DFT results

We ran GGA-PBEsol on Ge$_2$SeS$_3$ (space group Pmc2$_1$, no. 26) and found that its mean atomic volume is 19.6 A^3/atom.

When BaRhSO$_6$ (space group P312, no. 149) (+1.5% shear strain between [0001] and [11-20]) is calculated with HSE (remark: doubtful: the cells may differ in a second way, such as a distortion that only some of them made, so their differences needn't come from the stated change), the computed bandgap energy is 1.54 eV.

When Cd4Te2SSe (space group Cm) is calculated with sX-LDA, the computed minimum direct band gap is 1.026 eV and the directionally averaged hole effective mass (harmonic mean) is 0.307 m_e.

We ran LAK on ScInCS (space group P2/m, no. 10) (+1.5% uniaxial strain along [001]) and found that its D(E) averaged from about 0.2 eV below to about 0.2 eV above E$_F$ is 0.092 states/eV per atom.

We ran r²SCAN on L12 FePt$_3$ (space group Pm$\bar{3}$m, no. 221) (-0.8% biaxial strain in the (001) plane) (remark: not the ground state) and found that its computed bandgap energy is 0.00 eV.

When C18H14O2Se2 (space group P-1) (-1.5% biaxial strain in the (010) plane) is calculated with HSE06+D3(BJ), the computed bandgap energy is 1.01 eV.

As measured, unstrained Cu2ZnSnS4 (I-4) has a volume of 20.02 Å³/atom (293 K, diffraction). When Cu$_2$ZnSnS$_4$ (space group Pmn2$_1$, no. 31) (+2.4% biaxial strain in the (010) plane) is calculated with SevenNet-l3i5 (machine-learned potential), the mean atomic volume is 20.9 A^3/atom.

When AgHgPS2O2 (space group C2) is calculated with WC, the conduction-band effective mass is 0.32 m_e.

We ran HSE on Ga$_3$B$_3$As$_4$P$_2$ (space group P3m1, no. 156) and found that its computed bandgap energy is 0.85 eV.

We ran PET-OMat-S (machine-learned potential) on Cs$_2$RbTl$_3$I$_6$ (space group C2/m, no. 12) (-2.4% biaxial strain in the (001) plane) and found that its mean atomic volume is 50.3 A^3/atom.

We ran GGA-PBEsol on ZrPt$_7$ (space group I4/mmm, no. 139) and found that its computed bandgap energy is 0.00 eV.

We ran LDA on Ta$_3$Ag (space group Cmmm, no. 65) (at 8 GPa) and found that its D(E) averaged from about 0.2 eV below to about 0.2 eV above E$_F$ is 0.757 states/eV per atom and its mean Fermi velocity ⟨v$_F$⟩ is 4.254 10⁵ m/s.